Ga5As3Se3 [Pmm2] by r2SCAN → calculated E_gap 0.91 eV; vs experiment: Ga2.5As1.5Se1.5 (alloy, sphalerite, F-43m): band gap = 1.6 eV (conductivity and Hall vs temperature)
CaC12 [P6/mmm], sheet, 2 layers by HSE06+D3(BJ) → calculated E_gap 0.00 eV; vs experiment: bulk CaC12 (simple cubic): band gap = 0 eV (a metal, no gap)
YbNi4P2(001) [P42/mnm], 3.5 Å film by r2SCAN → calculated E_gap 0.00 eV; vs experiment: bulk YbNi4P2 (P42/mnm): band gap = 0 eV (a metal, no gap)
Mg2CdSc3Ta3 [Fmm2] by r2SCAN → calculated E_gap 0.00 eV